L21 TmPd2In by r²SCAN (remark: metallic, and in good metals electrons carry most of the heat) -> electronic thermal conductivity κe at 300 K estimated using the Wiedemann-Franz law 43 W/m·K, Pugh ratio (K/G) 3.03, compressional wave velocity 3.97 km/s, shear-wave speed cs 1.90 km/s, average speed of sound 2.14 km/s, Debye temperature (ΘD) 240 K, minimum lattice thermal conductivity 0.62 W/m·K
Al1 Au1 Ca1 Mg1 (#36) by r²SCAN (remark: metallic, and in good metals electrons carry most of the heat) -> electronic thermal conductivity κe at 300 K estimated using the Wiedemann-Franz law 43 W/m·K, Pugh ratio (K/G) 1.89, compressional wave velocity 4.24 km/s, shear-wave speed cs 2.36 km/s, average speed of sound 2.63 km/s, Debye temperature (ΘD) 280 K, minimum lattice thermal conductivity 0.64 W/m·K
Ag1 Au1 Cu1 Pd1 (#99) by r²SCAN (remark: metallic, and in good metals electrons carry most of the heat) -> electronic thermal conductivity κe at 300 K estimated using the Wiedemann-Franz law 310 W/m·K, Pugh ratio (K/G) 3.93, compressional wave velocity 3.90 km/s, shear-wave speed cs 1.70 km/s, average speed of sound 1.92 km/s, Debye temperature (ΘD) 230 K, minimum lattice thermal conductivity 0.66 W/m·K
SrRuRhP2 (I-4m2) by r²SCAN (remark: metallic, and in good metals electrons carry most of the heat) -> electronic thermal conductivity κe at 300 K estimated using the Wiedemann-Franz law 25 W/m·K, Pugh ratio (K/G) 2.10, compressional wave velocity 5.08 km/s, shear-wave speed cs 2.74 km/s, average speed of sound 3.06 km/s, Debye temperature (ΘD) 344 K, minimum lattice thermal conductivity 0.84 W/m·K
Ba2 Mg1 Sr1 (#123) by r²SCAN (remark: metallic, and in good metals electrons carry most of the heat) -> electronic thermal conductivity κe at 300 K estimated using the Wiedemann-Franz law 12 W/m·K, Pugh ratio (K/G) 1.49, compressional wave velocity 2.75 km/s, shear-wave speed cs 1.64 km/s, average speed of sound 1.81 km/s, Debye temperature (ΘD) 144 K, minimum lattice thermal conductivity 0.24 W/m·K
C1 In1 V2 (#194) by r²SCAN (remark: metallic, and in good metals electrons carry most of the heat) -> electronic thermal conductivity κe at 300 K estimated using the Wiedemann-Franz law 28 W/m·K, Pugh ratio (K/G) 1.48, compressional wave velocity 6.64 km/s, shear-wave speed cs 3.96 km/s, average speed of sound 4.39 km/s, Debye temperature (ΘD) 552 K, minimum lattice thermal conductivity 1.4 W/m·K
Al16 Rh7 Sc6 (#225) by r²SCAN (remark: metallic, and in good metals electrons carry most of the heat) -> electronic thermal conductivity κe at 300 K estimated using the Wiedemann-Franz law 7.8 W/m·K, Pugh ratio (K/G) 1.83, compressional wave velocity 6.87 km/s, shear-wave speed cs 3.87 km/s, average speed of sound 4.30 km/s, Debye temperature (ΘD) 508 K, minimum lattice thermal conductivity 1.3 W/m·K
full-Heusler Co2ZrSn by r²SCAN (remark: metallic, and in good metals electrons carry most of the heat) -> electronic thermal conductivity at 300 K from the Wiedemann–Franz law (PBEsol) 24 W/m·K, Pugh ratio (K/G) 1.85, compressional wave velocity 5.60 km/s, shear-wave speed cs 3.14 km/s, average speed of sound 3.49 km/s, Debye temperature (ΘD) 419 K, minimum lattice thermal conductivity 1.1 W/m·K
Dy1 Ru2 Si2 (#139) by r²SCAN (remark: metallic, and in good metals electrons carry most of the heat) -> electronic thermal conductivity κe at 300 K estimated using the Wiedemann-Franz law 48 W/m·K, Pugh ratio (K/G) 1.87, compressional wave velocity 5.74 km/s, shear-wave speed cs 3.21 km/s, average speed of sound 3.57 km/s, Debye temperature (ΘD) 418 K, minimum lattice thermal conductivity 1.0 W/m·K
La2 O1 (#123) by r²SCAN (remark: metallic, and in good metals electrons carry most of the heat) -> electronic thermal conductivity κe at 300 K estimated using the Wiedemann-Franz law 13 W/m·K, Pugh ratio (K/G) 2.54, compressional wave velocity 4.00 km/s, shear-wave speed cs 2.03 km/s, average speed of sound 2.28 km/s, Debye temperature (ΘD) 238 K, minimum lattice thermal conductivity 0.55 W/m·K
Ba1 Pd1 Zn2 (#160) by r²SCAN (remark: metallic, and in good metals electrons carry most of the heat) -> electronic thermal conductivity κe at 300 K estimated using the Wiedemann-Franz law 24 W/m·K, Pugh ratio (K/G) 3.08, compressional wave velocity 3.39 km/s, shear-wave speed cs 1.61 km/s, average speed of sound 1.82 km/s, Debye temperature (ΘD) 187 K, minimum lattice thermal conductivity 0.44 W/m·K
Ir1 Nb2 Ta1 (#131) by r²SCAN (remark: metallic, and in good metals electrons carry most of the heat) -> electronic thermal conductivity κe at 300 K estimated using the Wiedemann-Franz law 30 W/m·K, Pugh ratio (K/G) 2.04, compressional wave velocity 5.43 km/s, shear-wave speed cs 2.95 km/s, average speed of sound 3.30 km/s, Debye temperature (ΘD) 381 K, minimum lattice thermal conductivity 0.95 W/m·K
LaPd4In2 (I4/mmm) by r²SCAN (remark: metallic, and in good metals electrons carry most of the heat) -> electronic thermal conductivity κe at 300 K estimated using the Wiedemann-Franz law 47 W/m·K, Pugh ratio (K/G) 3.59, compressional wave velocity 4.05 km/s, shear-wave speed cs 1.83 km/s, average speed of sound 2.06 km/s, Debye temperature (ΘD) 229 K, minimum lattice thermal conductivity 0.60 W/m·K
Al3 Ca3 Ge2 Pt1 (#189) by r²SCAN (remark: metallic, and in good metals electrons carry most of the heat) -> electronic thermal conductivity κe at 300 K estimated using the Wiedemann-Franz law 24 W/m·K, Pugh ratio (K/G) 1.35, compressional wave velocity 5.53 km/s, shear-wave speed cs 3.37 km/s, average speed of sound 3.72 km/s, Debye temperature (ΘD) 407 K, minimum lattice thermal conductivity 0.92 W/m·K
full-Heusler Ni2HfSn (#225) by r²SCAN (remark: metallic, and in good metals electrons carry most of the heat) -> electronic thermal conductivity κe at 300 K estimated using the Wiedemann-Franz law 20 W/m·K, Pugh ratio (K/G) 3.01, compressional wave velocity 4.64 km/s, shear-wave speed cs 2.22 km/s, average speed of sound 2.50 km/s, Debye temperature (ΘD) 301 K, minimum lattice thermal conductivity 0.83 W/m·K [expt.: Debye temperature = 280 K (calorimetric, low-temperature specific heat)]
Ga1 N2 Ti3 (#194) by r²SCAN (remark: metallic, and in good metals electrons carry most of the heat) -> electronic thermal conductivity κe at 300 K estimated using the Wiedemann-Franz law 8.7 W/m·K, Pugh ratio (K/G) 1.53, compressional wave velocity 8.02 km/s, shear-wave speed cs 4.73 km/s, average speed of sound 5.25 km/s, Debye temperature (ΘD) 687 K, minimum lattice thermal conductivity 1.9 W/m·K
Mo1 Nb2 Si2 (#127) by r²SCAN (remark: metallic, and in good metals electrons carry most of the heat) -> electronic thermal conductivity κe at 300 K estimated using the Wiedemann-Franz law 18 W/m·K, Pugh ratio (K/G) 1.66, compressional wave velocity 7.31 km/s, shear-wave speed cs 4.23 km/s, average speed of sound 4.69 km/s, Debye temperature (ΘD) 562 K, minimum lattice thermal conductivity 1.4 W/m·K
manganese nickel nitride antiperovskite by r²SCAN (remark: metallic, and in good metals electrons carry most of the heat) -> electronic thermal conductivity at 300 K from the Wiedemann–Franz law (PBEsol) 4.1 W/m·K, Pugh ratio (K/G) 1.61, compressional wave velocity 6.10 km/s, shear-wave speed cs 3.55 km/s, average speed of sound 3.94 km/s, Debye temperature (ΘD) 517 K, minimum lattice thermal conductivity 1.4 W/m·K
CaZnIn3 (I4mm) by r²SCAN (remark: metallic, and in good metals electrons carry most of the heat) -> electronic thermal conductivity κe at 300 K estimated using the Wiedemann-Franz law 57 W/m·K, Pugh ratio (K/G) 1.79, compressional wave velocity 3.81 km/s, shear-wave speed cs 2.15 km/s, average speed of sound 2.40 km/s, Debye temperature (ΘD) 245 K, minimum lattice thermal conductivity 0.53 W/m·K
Ag1 Al5 Ti4 (#123) by r²SCAN (remark: metallic, and in good metals electrons carry most of the heat) -> electronic thermal conductivity κe at 300 K estimated using the Wiedemann-Franz law 32 W/m·K, Pugh ratio (K/G) 1.78, compressional wave velocity 6.83 km/s, shear-wave speed cs 3.87 km/s, average speed of sound 4.30 km/s, Debye temperature (ΘD) 507 K, minimum lattice thermal conductivity 1.3 W/m·K
Nb4InC2Se (P-6m2) by r²SCAN (remark: metallic, and in good metals electrons carry most of the heat) -> electronic thermal conductivity κe at 300 K estimated using the Wiedemann-Franz law 23 W/m·K, Pugh ratio (K/G) 1.76, compressional wave velocity 6.17 km/s, shear-wave speed cs 3.50 km/s, average speed of sound 3.90 km/s, Debye temperature (ΘD) 467 K, minimum lattice thermal conductivity 1.2 W/m·K
Mg3PdAg2 (P4/mmm) by r²SCAN (remark: metallic, and in good metals electrons carry most of the heat) -> electronic thermal conductivity κe at 300 K estimated using the Wiedemann-Franz law 170 W/m·K, Pugh ratio (K/G) 2.34, compressional wave velocity 4.42 km/s, shear-wave speed cs 2.31 km/s, average speed of sound 2.58 km/s, Debye temperature (ΘD) 298 K, minimum lattice thermal conductivity 0.75 W/m·K
trigonal strontium digermanide by r²SCAN (remark: metallic, and in good metals electrons carry most of the heat) -> electronic thermal conductivity κe at 300 K estimated using the Wiedemann-Franz law 13 W/m·K, Pugh ratio (K/G) 1.57, compressional wave velocity 4.36 km/s, shear-wave speed cs 2.56 km/s, average speed of sound 2.84 km/s, Debye temperature (ΘD) 287 K, minimum lattice thermal conductivity 0.61 W/m·K
Ni3 Ti1 Zn2 (#123) by r²SCAN (remark: metallic, and in good metals electrons carry most of the heat) -> electronic thermal conductivity κe at 300 K estimated using the Wiedemann-Franz law 48 W/m·K, Pugh ratio (K/G) 2.77, compressional wave velocity 5.56 km/s, shear-wave speed cs 2.74 km/s, average speed of sound 3.08 km/s, Debye temperature (ΘD) 399 K, minimum lattice thermal conductivity 1.2 W/m·K